DFT results

Calculations on IrNiO₄ (space group P2/c, #13) with GGA-PBEsol (remark: doubtful) yield a min. optical phonon freq. at Γ (imag. as negative) of 169.2 cm^-1. Calculations on a GeOsSc(10-10) slab (space group P-62m, #189) (d_slab = 18.0 Å) with mBEEF (remark: doubtful: it includes the strain energy of another functional's geometry) yield a specific surface energy of 2.23 J/m^2. Calculations on an InRh₂U₂(100) slab (space group P4/mbm, #127) (d_slab = 11.3 Å) with DFT-LDA yield a work function of 3.46 eV. With HSE, we obtain for a film, in (100) orientation, of Al₃O₆Y (around 10 Å in thickness, indices relative to the ordered structure's axes, outermost Al exchanged for Lu) a calculated bandgap of 1.35 eV. Calculations on an alpha-rubidium telluride(010) slab (space group Pnma, #62) (d_slab = 5.5 Å) with vdW-DF3-opt2 yield an E_vac − E_CBM of 1.60 eV. Experiment gives Rb2Te (phase not stated) an electron affinity of 0.5 eV. With HISS, we obtain for a freestanding sheet of silver tetrachloroaurate a calculated max. energy gap near EF of 3.029 eV and a calculated energy of the lowest unoccupied state relative to the highest occupied state of 3.029 eV. Calculations on Co₂CsP₂ (space group I4/mmm, #139) with MACE-MPA-0 (machine-learned potential) yield an enthalpy of formation of -0.57 eV/atom. With HSE, we obtain for a Rh₃Ta(0001) slab (space group P6₃/mmc, #194) (d_slab = 8.8 Å) a calculated bandgap of 0.00 eV. With SevenNet-l3i5 (machine-learned potential), we obtain for the Iᵢ× defect in BrEuI (space group Pnma, #62) (vs. pure elements, 24 atoms/cell) (remark: doubtful: the cell, or its vacuum, may be too small for this result) a ΔEf of 1.58 eV. With DFT-LDA, we obtain for a CrV₈(101) slab (space group I4/mmm, #139) (d_slab = 11.1 Å) a calculated bandgap of 0.00 eV. Calculations on the V_As× defect (site 1 of 2) in AsGa₃N₂ (space group P3m1, #156) (vs. pure elements, 36 atoms/cell) with r²SCAN+SOC (remark: doubtful: it includes the strain energy of another functional's geometry) yield a ΔEf of -1.63 eV. Calculations on the Cu_Pt× defect in BaCu₂Pt₃ (space group P6/mmm, #191) (36-atom supercell) with r²SCAN yield a mean radial shift ⟨Δr⟩ of the defect's first neighbours (negative if inward) of -0.037 Å and a largest displacement magnitude among host-lattice atoms of 0.044 Å. With HSE, we obtain for the (11-20) surface of YNi2CuGa4 (space group R-3m) (6.1 Å film) a DOS near EF (about ±0.2 eV) of 0.308 states/eV per atom. With TM, we obtain for the Pd_Ni defect in GeNi₂Sr (space group P6₃/mmc, #194) (1 out of 16) a DOS near EF (about ±0.4 eV) of 0.616 states/eV per atom. Calculations on the P_O defect (2-fold site) in wolframite-type indium vanadate (space group P2/c, #13) (3.12% P substitution) with HSE (remark: doubtful: the cells may differ in a second way, such as a distortion that only some of them made, so their differences needn't come from the stated change) yield a calculated max. energy gap near EF of 1.716 eV and a calculated energy of the lowest unoccupied state relative to the highest occupied state of 1.716 eV. Calculations on the Sr_Ca defect in CaCu₃S₃ (space group R-3, #148) (1 out of 8) with OFR2 (remark: doubtful: it includes the strain energy of another functional's geometry) yield a substitutional energy of 0.10 eV. With GGA-PBEsol, we obtain for C₃Ta₂Zr (space group I4/mmm, #139) a cell volume per atom of 11.5 A^3/atom. With r²SCAN, we obtain for magnesium tetraboride (space group Pnma, #62) a unit-cell parameter a of 5.480 Å, a lattice constant b of 4.380 Å and a cell length c of 7.402 Å. When it is measured, a = 5.464, b = 4.428, c = 7.472 Å (diffraction, on the paper's own axes). With PBEsol+DMFT, we obtain for potassium on the rubidium site in Rb2NiCl5 (rubidium nickel chloride) (space group I4mm) (sublattice concentration 1/8) a largest paramagnetic-state d-shell local moment at long times of 1.031 μB and a largest equal-time local magnetic moment of any d shell of 1.389 μB. Calculations on the (001) surface of Ca4FeO5 (space group I4/m) (9.4 Å film) with GGA-PBEsol yield a specific surface energy of 0.67 J/m^2. Calculations on the Si_Ga defect (next to 3 As and 1 P) in As₃Ga₃InP (space group Pmm2, #25) (1 out of 12) with SCAN+rVV10 (remark: doubtful: it includes the strain energy of another functional's geometry) yield a substitutional energy of 1.55 eV. With HSE, we obtain for In₄MgNi₂ (space group R-3m, #166) a calculated bandgap of 0.00 eV. With GGA-PBEsol, we obtain for a neutral Sc-on-Ge antisite in Sc4InGeC2 (space group P-6m2) (32-atom cell) a DOS near EF (about ±0.4 eV) of 0.552 states/eV per atom. With HSE, we obtain for the (001) surface of Ni4Al (space group Imma) (5.9 Å film) a calculated bandgap of 0.00 eV. Calculations on the Vac_Cr× defect in CrGeV₆ (space group Pm-3, #200) (32-atom supercell) with r²SCAN yield a DOS near EF (about ±0.4 eV) of 0.942 states/eV per atom. Calculations on the Cdᵢ× defect in Cd₂MgSeTe₂ (space group C2, #5) (vs. pure elements, 24 atoms/cell) with HSE (remark: doubtful: it includes the strain energy of another functional's geometry) yield a ΔEf of 2.19 eV. With HSE, we obtain for a neutral Hg vacancy (site 3 of 4) in Mg2Hg4Se3Te3 (space group P1) (36-atom cell) a calculated max. energy gap near EF of 0.673 eV and a calculated energy of the lowest unoccupied state relative to the highest occupied state of 0.000 eV. Calculations on a full-Heusler Cu₂InMn(110) slab (d_slab = 8.6 Å) with SCAN+rVV10 (remark: doubtful: it includes the strain energy of another functional's geometry) yield a specific surface energy of 1.36 J/m^2. With HSE, we obtain for the Zn_Pt defect in Al₂CuPtRu₂ (space group P4/mmm, #123) (1 out of 4) a DOS near EF (about ±0.4 eV) of 0.487 states/eV per atom. With GGA-PBEsol, we obtain for Ca₃Sr₂Zn₂ (space group C2/m, #12) an enthalpy of formation of -0.09 eV/atom. Calculations on a C₂CeCo(010) slab (space group Cc, #9) (d_slab = 7.8 Å) with SevenNet-0 (machine-learned potential) yield a specific surface energy of 1.27 J/m^2. Calculations on a freestanding sheet of S₁₀SnW₄ (space group Cm, #8) (1 ML) with r²SCAN+D3(BJ) yield an E_vac − E_CBM of 5.53 eV.